According to PET-OMAD-S (machine-learned potential), SnHfSi2O8 [Cmmm] has a bulk modulus of 244 GPa.
According to SOGGA, Ca2H3Br [P-3m1] has a computed band gap of 1.3 eV.
At the DD-r2SCANH level, Rb2ZnCl4 [I4/mmm] shows a computed smallest direct gap of 7.132 eV.
At the PET-OMat-S (machine-learned potential) level, hexagonal Sc3In [P63/mmc] shows a volume of 23 Å³ per atom. As measured, it has a volume of 23.13 Å³/atom (diffraction).